| Compound | Space group | Case | Functional | Result | observed |
|---|---|---|---|---|---|
| Sc2Se3 | No. 70 | - | HSE06 hybrid DFT | calculated least direct gap 1.38 eV; calculated band gap with spin-orbit coupling 1.22 eV | band gap = 2.13 eV |
| BaY2O4 | No. 62 | - | r2SCAN meta-GGA | electronic permittivity by r2SCAN 4.00 | - |
| (100) MgRuGe surface | No. 62 | - | r²SCAN+rVV10 | work function 3.39 eV | - |
| (100) ScPt2In7 surface | No. 139 | - | r2SCAN meta-GGA | surface energy 0.90 J/m² | - |
| NaNb15N16 | No. 42 | - | r2SCAN meta-GGA | density 7.99 g/cm³; energy above competing phases 44 meV/atom; cohesive energy 6.70 eV/atom; states at Fermi level 0.25 per eV per atom | - |
| KFeP | No. 129 | - | r²SCAN+rVV10 | shear modulus 9 GPa; Young's modulus 22 GPa | - |
| MgCd24Be7Se32 | No. 215 | - | Slack's formula on r²SCAN+rVV10's elastic constants | lattice thermal conductivity at 300 K by Slack's formula 0.3 W/(m K) | - |
| Cs2CeO3 | No. 36 | - | HSE06 hybrid DFT | energy of formation -2.32 eV per atom | - |
| AgMg2InS4 | No. 31 | - | HSE06 hybrid DFT | calculated least direct gap 2.88 eV | - |
| (001) Mn5GeB2 surface | No. 140 | - | r2SCAN meta-GGA | adsorption energy of O by r2SCAN -1.079 eV | - |
| Pb3GeO5 | No. 4 | neutral O vacancy defect | r²SCAN+rVV10 | change of the net moment by a vacancy 0.00 μB | - |
| ordered Ga2Sn0.125Ge0.875S | No. 82 | - | r²SCANh | calculated band gap 1.55 eV | - |
| Au8Sc7RhS16 | R-3m | - | r²SCANh | calculated band gap 1.90 eV | - |
| PbCu2CdSe3S | Cm | - | r2SCAN meta-GGA | volume 24.5 Å³ per atom | - |
| Bi15Sc16WO48 | No. 146 | - | r2SCAN meta-GGA | shear modulus 45 GPa; Young's modulus 118 GPa | - |
| (10-11) LiPd surface | No. 187 | - | BEEF-vdW, on RPBE's structures | adsorption energy of H by BEEF-vdW -0.46 eV; adsorption energy of S by BEEF-vdW -2.14 eV; adsorption energy of H less that of S by BEEF-vdW 1.69 eV | - |
| Al15RhW8O48 | P312 | - | HSE06 hybrid DFT | energy of formation -2.55 eV per atom | - |
| tetragonal BaWO4 | - | - | r2SCAN meta-GGA | density 6.33 g/cm³; energy above competing phases -91 meV/atom; cohesive energy 6.44 eV/atom | density = 6.35 g/cm³ (tetragonal) |
| Ca2Mn2As2O | No. 12 | - | r2SCAN meta-GGA | shear modulus 35 GPa; Young's modulus 89 GPa | - |
| Ca2MoO4 | No. 61 | - | r²SCAN+U | bulk modulus 142 GPa | - |
| Na2Ti3O7 | P21/m | - | HSE06 hybrid DFT | calculated least direct gap 4.90 eV; density 3.46 g/cm³; energy above competing phases -1 meV/atom | optical gap = 3.7 eV (pristine, undoped, UV-vis diffuse reflectance), density = 3.425 g/cm³ (298 K) |
| AgIn2PSe2 | No. 119 | - | r²SCAN+rVV10 | density 5.42 g/cm³; energy above competing phases 16 meV/atom; cohesive energy 3.34 eV/atom | - |
| TlBiP2S6 | P21 | - | HSE06 hybrid DFT | calculated least direct gap 2.50 eV; calculated band gap with spin-orbit coupling 1.70 eV | band gap = 1.81 eV (optical), optical gap = 1.81 eV (at 298 K, by diffuse reflectance) |
| (100) B1 TiO surface | - | - | r2SCAN meta-GGA | surface energy 0.76 J/m² | - |